| formula | space group | system | method | remark | result | observed |
|---|---|---|---|---|---|---|
| HfFePd6 | P4/mmm | - | vdW-DF-cx | - | calculated electronic band gap 0.00 eV | - |
| C10H2I2O2S2 | P21/c | - | r2SCAN+D3(BJ) | - | unit-cell edge length a 4.168 Å; b-axis lattice constant 6.621 Å; lattice constant c 21.50 Å; crystallographic density D_x 2.686 g/cm^3; avg. NN distance r_NN 1.394 Å; interaxial angle β in the conventional cell 100.3 degrees | a = 4.168, b = 6.676 Å (single crystal, 93.1 K, single-crystal X-ray diffraction, on the paper's own axes) |
| Ti5Pt3Ni2Ge5 | C2 | pressurized to 5 GPa | HSE06 | - | calculated electronic band gap 1.08 eV | - |
| BaAg2SiS3Se | Cmc21 | - | r2SCAN | - | electron effective mass m* 0.23 m_0 | - |
| NbMo | R-3m | - | PBEsol+SOC | - | calculated electronic band gap 0.00 eV | - |
| RhAl3 | P63/mmc | - | PET-MAD-S 1.6 (machine-learned potential) | - | softest optical mode frequency at q = 0 (negative if unstable) 88.97 cm^-1 | - |
| TaTi5Pt2 | P-4m2 | at the lattice parameters of TaTi5Fe2 | vdW-DF-cx | - | mean density of states in a window of roughly ±0.2 eV centred on E_F 0.887 states/eV per atom | - |
| L10 CoPt | P4/mmm | +4.5% biaxial strain in the (001) plane, other dimensions held | PBEsol | - | mean biaxial stress (tension positive) 19.94 GPa | - |
| TiFe3Ga2 | P4/mmm | - | PET-OMat-S (machine-learned potential) | without LO-TO splitting | highest-frequency Γ mode without LO–TO splitting 296 cm^-1 | - |
| LiRuC2O6 | R-3 | - | PBEsol | - | B_0 83 GPa | - |
| scheelite calcium tungstate | - | - | TASK | - | calculated smallest direct gap 4.994 eV | - |
| Fe3Co3Pt2 | Fmmm | -2.25% (010) biaxial strain | PBEsol+DMFT | - | calculated electronic band gap 0.00 eV | - |
| TiRu3 | I4/mmm | at the lattice parameters of TiAl3 | PBEsol | - | second-order elastic constant C13 91.26 GPa; second-order elastic constant C33 204.6 GPa; second-order elastic constant C44 85.26 GPa; ν_H 0.310 | - |
| Zr2CoNi3Ge3 | Amm2 | +2% (001) biaxial strain | PBEsol | - | average volume per atom 14.3 Å³/atom | - |
| AuSi4Sb2 | C2/m | +1% (001) biaxial strain | PET-OMAD-S (machine-learned potential) | - | E(ε) − E(0) 1.768 meV atom⁻¹; mean biaxial stress (tension positive) 1.343 GPa | - |
| Ni2AlB2 | Cmmm | - | PBEsol | - | formation energy -0.27 eV atom⁻¹ | - |
| ordered NiS0.5Se0.5 | P42/mcm | - | PET-OMat-S (machine-learned potential) | - | average volume per atom 17.3 Å³/atom | - |
| Al3Sb2As | Cmcm | +1.2% [001] uniaxial strain | HSE06 | - | calculated electronic band gap 0.00 eV | - |
| WRuIr2O8 | Cmm2 | - | PET-MAD-S 1.6 (machine-learned potential) | - | average volume per atom 10.8 Å³/atom | - |
| VPd6In | P4/mmm | pressurized to 2.5 GPa | r2SCAN | - | average volume per atom 15.0 Å³/atom | - |
| C6H2Br2N2O | P212121 | at 4 GPa | SOGGA11 | - | calculated smallest direct gap 1.791 eV | - |
| C12H16Cl4N2O6Pt | P-1 | pressurized to 8 GPa | rVV10 | doubtful: the cell isn't fully relaxed | calculated electronic band gap 1.27 eV | - |
| C5H5BO4 | P21/c | -2.4% (001) biaxial strain | HSE06+D3(BJ) | - | electron effective mass m* 4.42 m_0 | - |
| La6GeTe3S2 | C2/m | +2.4% [010] uniaxial strain | HSE06 | - | calculated electronic band gap 0.00 eV | - |
| Cd2SnPbP3Sb | P1 | - | MACE-MPA-0 (machine-learned potential) | - | average volume per atom 29.3 Å³/atom | - |
| InAlO3 | R3c | -1.5% (0001) biaxial strain | PBEsol | - | static ε_r 12.8 | - |
| V6TaMn | Cmmm | - | r2SCAN | - | crystallographic density D_x 8.321 g/cm^3; avg. NN distance r_NN 2.556 Å; unit-cell edge length a 6.090 Å; b-axis lattice constant 11.93 Å; lattice constant c 2.976 Å; ⟨d_NN⟩ (Ta site, 8-fold coordination) 2.667 Å | - |
| ordered Mg0.5Cd0.5Se | Amm2 | - | HSE06 | - | average volume per atom 29.2 Å³/atom | - |
| TaSn3SSe7 | P3m1 | +1% (0001) biaxial strain | r2SCAN+D3(BJ) | - | average volume per atom 25.1 Å³/atom | - |
| B2 PdAl | Pm-3m | -0.5% [111] uniaxial strain | r2SCAN+rVV10 | - | average volume per atom 14.1 Å³/atom | - |
| Zr4Fe2Pt2SbAs3 | C2 | -3% (100) biaxial strain | PBEsol | - | directional harmonic mean hole mass ⟨1/m_h*⟩⁻¹ 1.457 m_0; E(ε) − E(0) 28.30 meV atom⁻¹; mean biaxial stress (tension positive) -8.485 GPa | - |
| Ga2TeSe | P-3m1 | - | GW (G₀W₀@r2SCAN) | - | calculated electronic band gap 1.58 eV | GaTe0.5Se0.5 (alloy, monoclinic, C2/m): band gap 1.8 eV (nanostructure, photoluminescence) |